First-principles data

sodium cuprate(III) in Fd-3m, #227 / r2SCAN+U / atomic volume 9.9 A^3/atom; vs measured: NaCuO2 (C2/m): volume 11.44 Å³/atom (diffraction)
Ba-Mg-Hg-Bi compound Ba3Mg4Hg2Bi6 in C2/m, #12 / r2SCAN meta-GGA / atomic volume 34.6 A^3/atom
Cu8In6RhSnO16 in R-3m, #166 / r2SCAN meta-GGA / atomic volume 13.5 A^3/atom
magnesium cadmium oxide (Mg3Cd2O5) in R-3m, #166 / r2SCAN meta-GGA / atomic volume 10.8 A^3/atom
mercurous oxide in Cmcm, #63 / r2SCAN+rVV10 / atomic volume 19.2 A^3/atom
LiFeGa2Mo2O8 in Cm, #8 / r2SCAN+U / atomic volume 10.9 A^3/atom
half-Heusler LiBeN / r2SCAN meta-GGA / atomic volume 6.8 A^3/atom; vs measured: LiBeN (P21/c): volume 8.58 Å³/atom (diffraction)
Cs-Li-In-Sn compound Cs4LiInSn3 in P1, #1 / r2SCAN meta-GGA / atomic volume 51.6 A^3/atom
thulium scandium oxide (TmSc3O6) in F-43m, #216 / r2SCAN meta-GGA / atomic volume 12.6 A^3/atom
palladium silicide (Pd8Si) in Pbcm, #57 / r2SCAN meta-GGA / atomic volume 14.8 A^3/atom
calcium hexaboride in Pm-3m, #221 / r2SCAN meta-GGA / atomic volume 10.1 A^3/atom; vs measured: volume 10.17 Å³/atom (diffraction)
CdInSbTe in R3m, #160 / r2SCAN+rVV10 / atomic volume 34.7 A^3/atom
SbSe3 in P21/m, #11 / r2SCAN+rVV10 / atomic volume 27.5 A^3/atom
layered perovskite Sr2MoO4 in I4/mmm / r2SCAN meta-GGA / atomic volume 14.2 A^3/atom
perovskite barium zirconium sulfide / HSEsol / atomic volume 24.3 A^3/atom
lithium aluminum hydride (Li3AlH4) in P-3m1, #164, nonmagnetic calculation / r2SCAN+rVV10 / atomic volume 8.8 A^3/atom
Ta-Ru-Au compound Ta2RuAu in P4/nmm, #129 / r2SCAN meta-GGA / atomic volume 16.8 A^3/atom
Co2B2O3Se3 in P1 / r2SCAN+rVV10 / atomic volume 14.9 A^3/atom
Sc2W in P-3 / r2SCAN meta-GGA / atomic volume 21.4 A^3/atom
molybdenum cobalt palladium phosphide (MoCoPd3P5) in Pnma, #62 / r2SCAN+rVV10 / atomic volume 14.6 A^3/atom
manganese metasilicate in R-3, #148 / r2SCAN+U / atomic volume 9.5 A^3/atom; vs measured: MnSiO3 (P-1): volume 11.50 Å³/atom (diffraction)
Si2CO2 in P21, #4 / r2SCAN+rVV10 / atomic volume 11.7 A^3/atom
potassium cyanide in P1, #1 / r2SCAN meta-GGA / atomic volume 18.3 A^3/atom
strontium tin oxide (SrSnO2) in P21/c, #14 / r2SCAN meta-GGA / atomic volume 18.6 A^3/atom